Calculated properties

Experimentally, ZrTiO4 (alloy, Pbcn) has a Young's modulus of 161 GPa (impulse excitation on ceramics of several porosities). r2SCAN predicts that ZrTiO4 (Cmcm) has a shear modulus μ of 36 GPa and a tensile modulus of 92 GPa.
r2SCAN predicts that Pd₄TiSc₂SbTe₃ (P-42m) has a shear modulus μ of 31 GPa and a tensile modulus of 83 GPa.
r2SCAN predicts that PdMn₃ (Pm-3n) has a shear modulus μ of 59 GPa and a tensile modulus of 149 GPa.
PBEsol predicts that Ti₄ScLuLi₈Te₁₃ (P3m1) has a shear modulus μ of 23 GPa and a tensile modulus of 57 GPa.
r2SCAN gives Pd₅Co₄W (Cmmm) a shear modulus μ of 71 GPa and a tensile modulus of 191 GPa.
r2SCAN gives Fe6Sn (R-3m) a shear modulus μ of 63 GPa and a tensile modulus of 167 GPa.
r²SCAN+rVV10 predicts that Mg₃(PO₄)₂·8H₂O (C2/c) has a shear modulus μ of 26 GPa and a tensile modulus of 68 GPa.
r2SCAN gives BeSiP2 (I-42d) a shear modulus μ of 76 GPa and a tensile modulus of 183 GPa.